Calculated properties

| Formula | Symmetry | expt. | Theory | Result |
|---|---|---|---|---|
| Cl4P | No. 4 | - | r²SCAN+rVV10 | formation energy -0.82 eV/atom |
| SrAlRuO5 | C2/c | - | r2SCAN meta-GGA | calculated band gap 1.21 eV |
| intermetallic LuCo5 | No. 216 | - | r2SCAN meta-GGA | volume 13.1 Å³/atom |
| Ba2CoTcO6 (barium cobalt technetium oxide) | No. 225 | - | r²SCAN+U | formation energy -2.33 eV/atom |
| F4HgLu2S2 | No. 164 | - | r²SCAN+rVV10 | formation energy -3.03 eV/atom |
| KN2P | No. 122 | - | AFQMC on the volume (with the RPA's size correction and r²SCAN's curve) | bulk modulus by AFQMC 155 GPa; volume by AFQMC 12.30 Å³ per atom |
| O3-type CrKO2 | - | - | r²SCAN+U+rVV10 | density 4.31 g/cm³; energy above competing phases -87 meV/atom |
| tetragonal AgInSe2 | - | volume = 27.27 Å³/atom (diffraction) | DFT (PBE) | volume 28.9 Å³/atom |